{"formula": "W4ZrSe10", "sg": "P-3m1", "xc": "rev-vdW-DF2", "remark": "doubtful: it includes the strain energy of another functional's geometry", "formation energy from the elements [eV per atom]": -0.46}
{"formula": "Zn2Cu4SiGeS8", "sg": "C2", "xc": "BEEF-vdW", "computed direct gap E_g,dir [eV]": 1.118}
{"formula": "BaB2F8", "sg": "P-3m1", "case": "on the lattice of SrB2F8", "xc": "DD-r2SCANH", "computed direct gap E_g,dir [eV]": 14.40}
{"formula": "C14H10Br4FeS9", "sg": "P-1", "case": "at 4 GPa", "xc": "BEEF-vdW", "remark": "doubtful: the cell isn't fully relaxed", "net spin moment [Bohr magnetons per atom]": 0.13}
{"formula": "ordered Sn0.0625Ge0.875Si0.0625", "sg": "P3m1", "xc": "DFT-LDA", "V/N [Å^3/atom]": 23.1}
{"formula": "Sn2TaSSe5", "sg": "P3m1", "xc": "rev-vdW-DF2", "V/N [Å^3/atom]": 24.2}
{"formula": "CrNbW6Ta2", "sg": "Amm2", "xc": "MACE-MPA-0 (machine-learned potential)", "modulus of rigidity (Hill average) [GPa]": 114.5, "Hill Young's modulus E_H [GPa]": 306.7, "VRH Poisson's ratio": 0.339, "aggregate compressional wave velocity V_P [km/s]": 5.342, "v_t (polycrystal) [km/s]": 2.639, "Debye temperature from elastic wave velocities [K]": 348.2}
{"formula": "Cd3MgSe2Te2", "sg": "Cmm2", "xc": "PET-MAD-S 1.6 (machine-learned potential)", "remark": "without LO-TO splitting", "maximum zone-center phonon frequency (no LO-TO splitting) [cm-1]": 265}
{"formula": "AlS2", "sg": "P-1", "xc": "rev-vdW-DF2", "compression modulus [GPa]": 23}
{"formula": "Sb2O3", "sg": "P-421c", "xc": "PET-OMat-S+D3(BJ) (machine-learned potential)", "V/N [Å^3/atom]": 15.3, "experiment": "Sb2O3 (Fd-3m): volume 17.17 Å³/atom (diffraction)"}
{"formula": "HgPb2ZnSeTe3", "sg": "Pmm2", "xc": "DFT (PBEsol)", "V/N [Å^3/atom]": 36.4}
{"formula": "Sn9Si7", "sg": "P3m1", "case": "+1.5% biaxial strain in the (0001) plane", "xc": "r2SCAN meta-GGA", "a-axis lattice constant [angstrom]": 4.340, "lattice constant c [angstrom]": 28.20, "crystal density [g cm⁻³]": 4.567, "nearest-neighbor distance averaged over all atoms [angstrom]": 2.597, "smallest first-neighbour distance of silicon [angstrom]": 2.349, "largest Si–ligand distance in the first coordination shell [angstrom]": 2.643}
{"formula": "AuBGeS4", "sg": "I-4", "case": "on the lattice of AgBGeS4", "xc": "vdW-DF-cx", "electron effective mass m* [m_e]": 0.25}
{"formula": "PdMnP", "sg": "P4/nmm", "xc": "DFT (PBEsol)", "formation energy from the elements [eV per atom]": -0.30}
{"formula": "Ga3Co4V", "sg": "Cmcm", "case": "at 2.5 GPa", "xc": "r2SCAN meta-GGA", "net spin moment [Bohr magnetons per atom]": 0.26}
{"formula": "Li2CsCl3", "sg": "P-4m2", "xc": "HSE06 hybrid DFT", "elastic tensor component C33 [GPa]": 27.44, "elastic tensor component C44 [GPa]": 14.09, "VRH Poisson's ratio": 0.287, "aggregate compressional wave velocity V_P [km/s]": 3.608, "v_t (polycrystal) [km/s]": 1.973, "Debye temperature from elastic wave velocities [K]": 222.2}
{"formula": "Cu2Co", "sg": "P21/m", "xc": "BEEF-vdW", "remark": "not the ground state", "net spin moment [Bohr magnetons per atom]": 0.00}
{"formula": "Cu4Y2As5", "sg": "I4/mmm", "xc": "r2SCAN+SOC", "DOS near E_F (about ±0.4 eV) [states/eV per atom]": 0.300}
{"formula": "Cu2IrNi4", "sg": "C2/m", "xc": "PET-OMat-S (machine-learned potential)", "modulus of rigidity (Hill average) [GPa]": 84.29, "Hill Young's modulus E_H [GPa]": 220.8, "VRH Poisson's ratio": 0.310, "aggregate compressional wave velocity V_P [km/s]": 5.212, "v_t (polycrystal) [km/s]": 2.735, "Debye temperature from elastic wave velocities [K]": 401.6}
{"formula": "CsKNa2Te2", "sg": "I-4m2", "xc": "r2SCAN meta-GGA", "computed energy band gap [eV]": 2.55}
{"formula": "Mo5Hf", "sg": "Cmmm", "xc": "HSE06 hybrid DFT", "formation energy from the elements [eV per atom]": -0.03}
{"formula": "RhFe7Mn4Si4", "sg": "P-43m", "xc": "MACE-MPA-0 (machine-learned potential)", "formation energy from the elements [eV per atom]": -0.37}
{"formula": "Co13Mn3", "sg": "Cmm2", "xc": "MACE-MPA-0 (machine-learned potential)", "compression modulus [GPa]": 107}
{"formula": "cubic BaTiO3", "sg": "Pm-3m", "case": "-2.4% biaxial strain in the (001) plane", "xc": "r2SCAN meta-GGA", "crystal density [g cm⁻³]": 6.248, "nearest-neighbor distance averaged over all atoms [angstrom]": 2.129, "smallest first-neighbour distance of oxygen [angstrom]": 1.951, "largest O–ligand distance in the first coordination shell [angstrom]": 2.036, "lattice strain Δd/d_0 of the (001) planes [%]": 1.841, "experiment": "unstrained BaTiO3 (cubic, Pm-3m): density 6.02 g/cm³"}
{"formula": "BaPO3", "sg": "Fm-3m", "xc": "r2SCAN meta-GGA", "electron effective mass m* [m_e]": 0.32}
{"formula": "AgSbTe2", "sg": "Amm2", "case": "on the lattice of AuSbTe2", "xc": "HSE06 hybrid DFT", "computed energy band gap [eV]": 0.00, "experiment": "unstrained AgSbTe2 (alloy, Fm-3m): band gap 0.38 eV (infrared diffuse reflectance edge)"}
{"formula": "Pb2ZrCaO6", "sg": "F-43m", "xc": "DFT (PBEsol)", "median photon energy of the optical transitions [eV]": 5.875}
{"formula": "Nb4InGaC2", "sg": "P-6m2", "case": "-2.4% biaxial strain in the (0001) plane", "xc": "r2SCAN meta-GGA", "lattice strain Δd/d_0 of the (0001) planes [%]": 2.109}
{"formula": "Zn4Fe3Mn2", "sg": "P-3m1", "case": "at 12 GPa", "xc": "rVV10", "net spin moment [Bohr magnetons per atom]": 1.25}
{"formula": "Pd11Zr9", "sg": "I4/m", "case": "at 8 GPa", "xc": "DFT (PBEsol)", "V/N [Å^3/atom]": 17.1}
{"formula": "Al3Ta2", "sg": "Cmcm", "case": "at 20 GPa", "xc": "EAM (force field)", "remark": "doubtful: it relaxed to a cell whose proportions differ from the given one's by over 8%", "V/N [Å^3/atom]": 15.4}
{"formula": "MgRb2IBr3", "sg": "Immm", "case": "at 1.5 GPa", "xc": "r2SCAN meta-GGA", "V/N [Å^3/atom]": 35.0}